1. SnCdSb2 in P3m1, #156: DFT (PBEsol) bulk modulus 41 GPa
2. In in I4/mmm, (110) surface, 19.5 Å film: DFT (PBE) mean NN distance 3.360 Å, extent of the slab's atomic coordinates along the surface normal 17.20 Å
3. alpha-cristobalite SiO2(0 0 1) surface, 5.3 Å slab: PBE+D3 calculated band gap 3.37 eV; vs observed: bulk SiO2 (amorphous, fused silica): band gap = 9.0 eV (298 K)
4. AlInMgO4 in Imma, #74: HSE06@PBE calculated max. energy gap near E_F 4.284 eV, calculated E_LUMO − E_HOMO 4.284 eV
5. beta-Co(0 0 1) surface, 8.7 Å slab: DFT (LDA) electronic density of states near the Fermi level (within about 0.2 eV) 1.272 states/eV per atom, spin polarization around the Fermi energy -70.41 %, largest local magnetic moment (spin contribution) 1.781 Bohr magnetons
6. Ni2P in P-62m, (10-10) surface, 20.1 Å film: DFT (PBEsol) work function φ 5.04 eV
7. ordered CdS0.5Te0.5(11-20) surface in R3m, #160, 4.4 Å slab: DFT (LDA) E_vac − E_VBM 5.79 eV
8. MoWTeSe3, ultrathin sheet: PET-OMAD-S (machine-learned potential) mixing energy relative to isostructural WMoTe4 and WMoSe4 sheets -20.72 meV per atom
9. GeSb2Se4 in R3m, #160, Al on the Ge site, 1 of 4 replaced: rev-vdW-DF2 cell parameter a 4.019 Å, unit-cell edge length c 38.72 Å, average of the 3 shortest interatomic distances from the doping site 2.506 Å, relative change in mean atomic volume -0.698 %
10. CuAgCl2(11-20) surface in P3m1, #156, 3.9 Å slab: DFT (PBE) mean NN distance 2.286 Å, extent of the slab's atomic coordinates along the surface normal 2.658 Å, shortest interatomic distance d_min 2.213 Å
11. ordered Sn0.5Ge0.5(1 1 0) surface in F-43m, #216, hydrogen-terminated film, 11.0 Å thick: DFT (LDA) (remark: doubtful: it includes the strain energy of another functional's geometry) surface energy γ relative to the bulk crystal and gas-phase H2 0.363 J m⁻²
12. LiVO3 in C2/c: SCAN (remark: doubtful: it includes the strain energy of another functional's geometry) formation enthalpy -2.59 eV per atom
13. ilmenite-type SnZnO3(0001) surface in R-3, #148, 14.3 Å slab: DFT (PBE) surface formation energy 0.34 J m⁻²
14. Al5GaSb6 in Cm, (010) surface, 19.8 Å film: DFT (r2SCAN) calculated E_g (direct) 1.309 eV
15. Hg2K, slab model of the (110) surface, around 9 angstroms thick, outermost mercury swapped out for gold: DFT (r2SCAN) electronic density of states near the Fermi level (within about 0.2 eV) 0.331 states/eV per atom
16. Ge2SnSiO8 in P1, #1: DFT (PBEsol) average distance from Sn to its 4 nearest neighbors 1.942 Å
17. SnGe4STe4(11-20) surface in R3m, #160, 6.3 Å slab: DFT (PBEsol) surface formation energy 0.44 J m⁻²
18. Ga5AlAs4Sb2 in P1: DFT (r2SCAN) cell parameter a 4.124 Å, b lattice parameter 7.142 Å, unit-cell edge length c 10.89 Å
19. Zr2O2STe(1 0 0) surface in P2_1, #4, 5.8 Å slab: DFT (LDA) mean NN distance 2.193 Å, extent of the slab's atomic coordinates along the surface normal 4.867 Å, shortest interatomic distance d_min 1.889 Å
20. antifluorite K2PtCl6 in Fm-3m: DFT (PBE) calculated band gap 1.77 eV
21. ordered W0.25Mo0.75O3 in Pm, #6, P on the O site (site 4 of 12), P doping level: 8.33%: rVV10 cell parameter a 3.882 Å, b lattice parameter 3.692 Å, unit-cell edge length c 15.83 Å, mean dopant–nearest-neighbour distance 2.277 Å, relative change in mean atomic volume 10.02 %
22. AlGaO3(11-20) surface in R3c, #161, 9.8 Å slab: DFT (PBEsol) mean NN distance 1.858 Å, extent of the slab's atomic coordinates along the surface normal 9.343 Å, shortest interatomic distance d_min 1.759 Å
23. Zr2CoP in P21/m, (010) surface, 3.6 Å film: DFT (LDA) (remark: doubtful: it includes the strain energy of another functional's geometry) surface formation energy 2.26 J m⁻²
24. SiSn in Cm, (010) surface, 8.4 Å film, hydrogen-capped: DFT (PBEsol) conduction band minimum below the vacuum level 3.63 eV
25. 1T-VTe2 in P-3m1, sheet, 1 layer: vdW-DF-C09 (remark: doubtful: it includes the strain energy of another functional's geometry) formation enthalpy -0.16 eV per atom
26. BiSbTe3 in C2/m, #12, ultrathin sheet, 2 ML: PBE0@PBE conduction band minimum below the vacuum level 3.99 eV
27. zinc-blende GaP in F-43m, Se substituting for P, 1 in 16: DFT (PBE) substitutional energy 0.84 eV
28. InGaAsSb(11-20) surface in P3m1, #156, 8.6 Å slab: DFT (PBEsol) E_vac − E_VBM 4.93 eV
29. NiMo, slab model of the (101) surface, ≈11-Å-thick layer, film plane {111} in the underlying cubic frame: DFT (PBEsol) electronic density of states near the Fermi level (within about 0.2 eV) 1.000 states/eV per atom
30. 3C-SiC: optB88-vdW mean atomic volume 10.5 Å^3/atom; vs observed: volume = 10.35 Å³/atom (diffraction)
31. RhGe(1 0 0) surface in Pnma, #62, 5.7 Å slab: PET-OMat-S (machine-learned potential) surface formation energy 1.79 J m⁻²
32. In3ZrHf2C6 in P2/m, #10: rev-vdW-DF2 (remark: doubtful: it includes the strain energy of another functional's geometry) formation enthalpy 0.35 eV per atom